lithium ruthenium bismuth oxide LiRuBi$_2$O$_6$ (R3) by r2SCAN meta-GGA (remark: not the ground state) -> electron effective mass m* 1.64 mₑ
C2As2F12N2Te4 (P21/c), at 1 GPa by HISS -> calculated smallest valence-to-conduction band gap at the same k-point 2.110 eV
MoGaO2 (R-3m) by WC -> N(E) within ~0.2 eV of E$_F$ 0.371 states/eV per atom, Fermi-surface average of v$_F$ 6.049 10⁵ m/s
scandium iron oxide ScFeO$_3$ (P4mm) by rSCAN -> largest local magnetic moment (spin contribution) 3.890 μ_B [experimental value: ScFeO3 (R3c): ordered moment 3.71 μB (for Fe, roughly, at 5 K)]
Fe6PtPd (Cm) by r2SCAN meta-GGA (remark: doubtful: it relaxed to a cell whose proportions differ from the given one's by over 8%) -> N(E) within ~0.4 eV of E$_F$ 0.695 states/eV per atom, near-E$_F$ spin polarization -63.25 %, largest local magnetic moment (spin contribution) 3.108 μ_B
Ta-Ti compound Ta$_2$Ti$_3$ (C2/m) by r2SCAN meta-GGA -> mean atomic volume 18 Å^3/atom
Li2GeO3 (Cc) by r2SCAN meta-GGA -> mean atomic volume 10 Å^3/atom [experimental value: Li2GeO3 (Cmc21): volume 10.66 Å³/atom (diffraction)]
zirconium aluminum nitride ZrAl$_2$N (Cmmm), constrained to the ZrTi$_2$N lattice by HSE03 -> N(E) within ~0.2 eV of E$_F$ 0.414 states/eV per atom, Fermi-surface average of v$_F$ 5.937 10⁵ m/s
BaSr2MgTe4 (Cmmm), P2/m order with 62% unlike pairs by r2SCAN meta-GGA -> total energy minus that of the P2/m configuration in which 46% of pairs are unlike -40.23 meV/atom
La2V2C3 (C2/m), on the lattice of La2Cr2C3 by r2SCAN meta-GGA -> N(E) within ~0.2 eV of E$_F$ 0.514 states/eV per atom
CuAs$_2$O$_4$ (copper(II) metaarsenite) (P4$_2$/mbc), +1.5% isotropic strain within the (110) plane by r2SCAN meta-GGA -> largest local magnetic moment (spin contribution) 0.679 μ_B
BaAlBO$_3$F$_2$ (P6$_3$/m), at 12 GPa by HSE06 hybrid DFT -> calculated smallest valence-to-conduction band gap at the same k-point 9.119 eV [experimental value: BaAlBO3F2 (P-62c) at ambient pressure: optical gap 7.52 eV (UV absorption edge)]
TiSiO$_4$ (titanium orthosilicate) (F-43m) by SevenNet-l3i5 (machine-learned potential) -> longitudinal sound velocity v$_l$ (polycrystalline) 8.629 km s⁻¹, shear sound speed (polycrystalline) 3.625 km s⁻¹, Debye temperature from elastic constants 442.5 K
SrSi$_4$O$_9$ (P-6c2) by evGW@r2SCAN -> calculated smallest valence-to-conduction band gap at the same k-point 8.107 eV
La-Ir-Cu-Ga compound La$_2$Ir$_3$CuGa$_4$ (P-4m2), -2% isotropic strain within the (110) plane by HSE06 hybrid DFT -> N(E) within ~0.2 eV of E$_F$ 0.595 states/eV per atom, mean in-plane normal stress in the tension-positive convention 0.069 GPa
lanthanum copper phosphide LaCu$_3$P$_2$ (P-3m1) by PET-OMat-S (machine-learned potential) (remark: without LO-TO splitting) -> highest Γ-point phonon frequency 277 cm^-1
NaMgAsO$_4$ (I-4) by DFT (PBEsol) -> mean atomic volume 15 Å^3/atom
ordered In$_{0.25}$Ga$_{0.75}$P$_{0.5}$Sb$_{0.5}$ (Cmm2), +1.5% uniaxial strain parallel to [100] by HSE06 hybrid DFT -> calculated energy gap 0.6 eV
PbBi2Te2Se2 (P2/m), +3% uniaxial strain along [100] by N12-SX -> calculated smallest valence-to-conduction band gap at the same k-point 0.850 eV
C6HBr2N3O6 (C2) by DFT-LDA (remark: doubtful) -> electron effective mass m* 4.77 mₑ
Ti$_4$AlC$_2$Te (P-6m2), constrained to the Ti$_4$AlC$_2$Se lattice by WC -> N(E) within ~0.2 eV of E$_F$ 0.301 states/eV per atom
CrSCl (chromium thiochloride) (P3m1), at 6 GPa by rev-vdW-DF2 -> (V − V$_0$)/V$_0$ -11.35 %
CsCl-type MnRh by DFT (PBEsol) -> ΔE$_f$ -0.1 eV per atom
In$_3$AlN$_3$As (P3m1) by HSE06 hybrid DFT -> N(E) within ~0.2 eV of E$_F$ 0.098 states/eV per atom